Formula; Symmetry; System; Method; Remark; Result; observed
Bi2SeTe2; -; nanosheet, 2L, parallel, top-layer Te over bottom-layer Se; HSE06 hybrid DFT; -; EA 4.46 eV; -
silver tantalate; R-3c; -; DFT (PBE); -; hole effective mass mh* harmonically averaged over directions 1.935 m_e; -
HfBiZn; P4/mmm; 1/1 SL; DFT-LDA; doubtful: it includes the strain energy of another functional's geometry; formation energy from the elements 0.03 eV per atom; -
hafnium diselenide; -; nanosheet, bilayer, parallel stacking, Se above subsurface Se; DFT (PBE); -; E_vac − E_VBM 5.47 eV; -
NaAgO; Pmmm; 1/1 SL; MACE-MPA-0+D3(BJ) (machine-learned potential); -; V/N 15.4 Å^3/atom; NaAgO (I-4m2): volume 17.37 Å³/atom (diffraction)
HfSiO4; Cmmm; -; DFT (PBEsol); -; hole effective mass mh* harmonically averaged over directions 1.615 m_e; -
tungsten diselenide; -; nanosheet, 2L, θ = 180°, Se atop Se; HSE06@PBE; -; theoretical minimum vertical band gap 2.289 eV; -
MnFeNi2; I4/mmm; -; DFT (PBE); -; "mass per unit volume 8.032 g/cm³; average distance from each atom to its closest neighbor 2.529 Å; cell length a 3.696 Å; unit-cell edge length c 6.907 Å; average nearest-neighbor distance around Ni (CN = 8) 2.529 Å"; -
MoSTe; -; sheet, two layers, turned 180°, Te over Mo; r²SCAN+rVV10; -; theoretical band-gap energy 0.00 eV; -
hafnium disulfide; -; nanosheet, 2L, θ = 180°, S atop S; PBE+D3(BJ); -; "cell length a 3.606 Å; average distance from each atom to its closest neighbor 2.539 Å; z_max − z_min of the atomic positions 9.232 Å; centre-to-centre interlayer spacing 6.324 Å"; -
Mg3Zn3S4Se2; R3; 2/2 SL; DFT (PBEsol); -; me* 0.18 m_e; -
TiGeSi; F222; -; optB88-vdW; doubtful: it includes the strain energy of another functional's geometry; formation energy from the elements -0.38 eV per atom; -